DFT results

r²SCAN predicts that MnTlAs (P4/mmm) has a maximum local magnetic moment of 3.84 μ_B, a saturation magnetic polarisation Js of 0.00 T, an absolute spin polarisation at the Fermi level of 0.0 % and a FM stabilisation energy against the most favourable competing order of -281 meV per magnetic atom. r2SCAN+U gives Rb₂FeTiO₄ (C222₁) a maximum local magnetic moment of 3.29 μ_B, a saturation magnetic polarisation Js of 0.00 T and a FM stabilisation energy against the most favourable competing order of -3.5 meV per magnetic atom. r2SCAN+rVV10 predicts that Cs2NaMoBr6 (Fm-3m) (remark: the magnetic order is undecided) has a maximum local magnetic moment of 2.18 μ_B, a saturation magnetic polarisation Js of 0.00 T and a FM stabilisation energy against the most favourable competing order of -5 meV per magnetic atom. GGA-PBE predicts that Ba₂MnReO₆ (Fm-3m) has a maximum local magnetic moment of 3.97 μ_B, a saturation magnetic polarisation Js of 0.34 T, an absolute spin polarisation at the Fermi level of 71 % and a FM stabilisation energy against the most favourable competing order of 116 meV per magnetic atom. Experiment gives it a saturation moment per atom of 0.391 μB. r²SCAN gives Gd₂OsO₇ (Pmma) a maximum local magnetic moment of 6.86 μ_B, a saturation magnetic polarisation Js of 0.00 T and a FM stabilisation energy against the most favourable competing order of -4 meV per magnetic atom. r2SCAN+U predicts that NiSbO4 (P2/c) (remark: the magnetic order is undecided) has a maximum local magnetic moment of 1.07 μ_B, a saturation magnetic polarisation Js of 0.00 T and a FM stabilisation energy against the most favourable competing order of 0.0 meV per magnetic atom. r²SCAN gives TaRe₂SiN₂ (P-3m1) a maximum local magnetic moment of 0.26 μ_B, a saturation magnetic polarisation Js of 0.16 T, an absolute spin polarisation at the Fermi level of 22 % and a FM stabilisation energy against the most favourable competing order of 1 meV per magnetic atom. r²SCAN gives Ti₂MnCo₂Sb₃ (P3m1) (remark: the magnetic order is undecided) a maximum local magnetic moment of 4.06 μ_B, a saturation magnetic polarisation Js of 0.32 T, an absolute spin polarisation at the Fermi level of 87 % and a FM stabilisation energy against the most favourable competing order of 0.0 meV per magnetic atom. r²SCAN gives TiFeGe (P-62m) a maximum local magnetic moment of 2.29 μ_B, a saturation magnetic polarisation Js of 0.00 T, an absolute spin polarisation at the Fermi level of 0.0 % and a FM stabilisation energy against the most favourable competing order of -92 meV per magnetic atom. r2SCAN+U+rVV10 gives Rb₂NiCrCl₆ (I4/mmm) a maximum local magnetic moment of 3.44 μ_B, a saturation magnetic polarisation Js of 0.00 T and a FM stabilisation energy against the most favourable competing order of -53 meV per magnetic atom. r2SCAN+U+rVV10 predicts that LiNiMoCl₆ (P222₁) has a maximum local magnetic moment of 2.05 μ_B and a saturation magnetic polarisation Js of 0.00 T. r2SCAN+U gives MnNb₂O₇ (C2/c) (remark: the magnetic order is undecided) a maximum local magnetic moment of 2.65 μ_B, a saturation magnetic polarisation Js of 0.32 T and a FM stabilisation energy against the most favourable competing order of 0.0 meV per magnetic atom.